With DFT (r2SCAN), we obtain for CuAu6Zn3 (P21/m) a 3d orbital population per Cu atom (occupied states) of 9.8, a Cu 3d-band center vs. EF (occupied states) of -2.54 eV, a 5d orbital population per Au atom (occupied states) of 9.8, an Au 5d-band center vs. EF (occupied states) of -4.87 eV, a 3d orbital population per Zn atom (occupied states) of 10 and a Zn 3d-band center vs. EF (occupied states) of -7.83 eV.

With DFT (r2SCAN), we obtain for BaNiAs (P63/mmc) a net spin moment of 0.1 μB per atom.

With DFT (r2SCAN), we obtain for Na2UO4 (sodium monouranate) (Pccn) an energy above the ground-state hull of 37 meV atom⁻¹, an energy of cohesion of 5.49 eV atom⁻¹, a crystal density of 5.55 g/cm³ and a formation energy per atom including spin-orbit coupling of -2.812 eV atom⁻¹. In experiments on Na2UO4 (Pccn), the formation enthalpy is -1880 kJ/mol (at 298 K, by solution calorimetry). In experiments on Na2UO4 (phase not stated), the density is 5.51 g/cm³.

With DFT (r2SCAN), we obtain for BaIr2Zn3 (Cmcm) a K0 of 96 GPa.

With DFT (r2SCAN), we obtain for Y2BiF11 (Ibam) a CBM effective mass of 1.20 m_0.

Calculations on Nb5Se8 (C2/m) with DFT (r2SCAN) yield a plasma frequency of 1.63 eV, an rms band velocity at the Fermi level of 2.49 ×10⁵ m/s, an electrical resistivity times electron MFP of 50.7 ×10⁻¹⁶ Ω m², a min. plasma freq. of 1.17 eV, a maximum plasma frequency of 2.27 eV and a resistivity × MFP along the best axis of 26.8 ×10⁻¹⁶ Ω m².

Calculations on LiNbO3-type LiOsO3 (R3c) with DFT (r2SCAN) yield an electron density-of-states effective mass of 1.8 m_0, an effective density of states at the conduction band edge at 300 K of 6e+19 per cm³, a ΔE to next CB (same spin) of 0.46 eV, an effective mass of a hole (m*h) of 1.1 m_0, a valence band DOS mass of 4.4 m_0 and an effective density of states in the valence band at 300 K of 2.3e+20 per cm³.

Calculations on BaIr2Ga9 (P6/mmm) with DFT (r2SCAN) yield an electronic density of states N(EF) with SO coupling of 0.14 per eV per atom.

Calculations on CaNiCuAs2 (I-4m2) with DFT (r2SCAN) yield a 3d orbital population per Ni atom (occupied states) of 9.0, a Ni 3d-band center vs. EF (occupied states) of -1.89 eV, a 3d orbital population per Cu atom (occupied states) of 9.7, a Cu 3d-band center vs. EF (occupied states) of -3.69 eV, a 4s orbital population per As atom (occupied states) of 1.7 and an As 4s-band center vs. EF (occupied states) of -12.06 eV.

Calculations on PbHgO (P4/nmm) with hybrid DFT (HSE06) yield a theoretical band gap including spin-orbit coupling of 0.00 eV.

Calculations on CaLaZn3 (Cmcm) with DFT (r2SCAN) yield an ε1 at 633 nm of -11 and a dielectric loss factor ε″ at 633 nm wavelength of 12.

With DFT (r2SCAN), we obtain for Ni8PtGe2 (Immm) a V/N of 12 Å³/atom.

Calculations on PtAuZn4 (C2/m) with DFT (r2SCAN) yield an ε1 at 633 nm of -13 and a dielectric loss factor ε″ at 633 nm wavelength of 11.

With r²SCAN+rVV10, we obtain for Ba4PtI3 (P2/c) a formation enthalpy of -1.4 eV atom⁻¹.

With r²SCAN+rVV10, we obtain for AlS (aluminum monosulfide) (C2/m) a CBM effective mass of 1.10 m_0.

Calculations on CsLa2Ag3S5 (Cmcm) with r²SCAN+rVV10 shifted to the HSE06 gap yield a long-wavelength refractive index of 2.45, an ion-clamped dielectric constant of 6.03, a refractive index at a wavelength of 589 nm of 2.63, a long-wavelength refractive-index anisotropy of 0.090, an optical birefringence at 589 nm of 0.122 and a direct absorption onset at α = 1 μm⁻¹ of 2.80 eV.

Calculations on LaMg7Al5 (Imm2) with DFT (r2SCAN) yield a formation enthalpy of -0.1 eV atom⁻¹.

With r²SCAN+rVV10, we obtain for PmSCl (P21/c) a formation enthalpy of -2.6 eV atom⁻¹.

With hybrid DFT (HSE06), we obtain for CuIn3Sn (C2/m) a theoretical band gap Eg of 0.0 eV.

Calculations on Na6PdAu2 (R-3m) with DFT (r2SCAN) yield a mean Bader basin volume V_Bader of Na of 11.5 Å³, a mean Bader basin volume V_Bader of Pd of 39.6 Å³ and a mean Bader basin volume V_Bader of Au of 53.0 Å³.

Calculations on NpFe2Si2 (I4/mmm) with DFT (r2SCAN) yield a V/N of 16 Å³/atom.

With DFT (r2SCAN), we obtain for NaAlB14 (Imma) an electron density-of-states effective mass of 0.99 m_0, an effective density of states at the conduction band edge at 300 K of 2.5e+19 per cm³, an energy separation to the next conduction band of 1.36 eV, an effective mass of a hole (m*h) of 0.84 m_0, a valence band DOS mass of 0.84 m_0 and an effective density of states in the valence band at 300 K of 1.9e+19 per cm³.

Calculations on La3C2I3 (C2221) with r²SCAN+rVV10 yield a mean Bader charge on lanthanum atoms of 1.61 e, a mean Bader charge on carbon atoms of -1.32 e and a mean Bader charge on iodine atoms of -0.73 e.

With DFT (r2SCAN), we obtain for LaMg2Au2Sn2 (R-3m) a reflectivity at 450 nm of 54 %, a reflectivity at 550 nm of 52 %, a reflectivity at 633 nm of 51 % and a reflectivity at 650 nm of 51 %.